Benchmark for TlGaSe2 (I4/mcm)

Lattice constant a
- calculated, LDA: 7.825 Å
- calculated, r²SCAN: 8.131 Å
- calculated, PBEsol: 7.952 Å
- calculated, PBE: 8.224 Å
- lab: 8.053 Å (diffraction)

Lattice constant c
- calculated, LDA: 6.314 Å
- calculated, r²SCAN: 6.456 Å
- calculated, PBEsol: 6.391 Å
- calculated, PBE: 6.531 Å
- lab: 6.417 Å (TlSe type, high-pressure form II, X-ray diffraction)

Volume
- calculated, PBEsol0: 25.31 Å³/atom
- calculated, MS0: 27.02 Å³/atom
- calculated, PET-MAD-S 1.6 (machine-learned potential): 26.64 Å³/atom
- calculated, r²SCAN: 26.69 Å³/atom
- calculated, vdW-DF2: 30.37 Å³/atom
- calculated, HSE06: 26.88 Å³/atom
- calculated, LDA: 24.19 Å³/atom
- calculated, HSE06+D3: 24.79 Å³/atom
- calculated, BLYP: 30.74 Å³/atom
- calculated, PBEsol: 25.26 Å³/atom
- calculated, r²SCANh: 26.61 Å³/atom
- calculated, PBEsol+D3: 25.12 Å³/atom
- calculated, PET-OMAD-S (machine-learned potential): 25.31 Å³/atom
- calculated, PBE: 27.61 Å³/atom
- lab: 26.01 Å³/atom (diffraction)

Density
- calculated, PBEsol: 7.1 g/cm³
- calculated, r²SCAN+rVV10: 6.94 g/cm³
- calculated, HSE06+D3: 7.23 g/cm³
- calculated, r²SCANh: 6.74 g/cm³
- calculated, LDA: 7.391 g/cm³
- calculated, r²SCAN: 6.72 g/cm³
- calculated, PBE: 6.49 g/cm³
- calculated, HSEsol: 7.06 g/cm³
- calculated, HSE06: 6.65 g/cm³
- lab: 6.72 g/cm³ (TlSe type, high-pressure form II, directly measured density)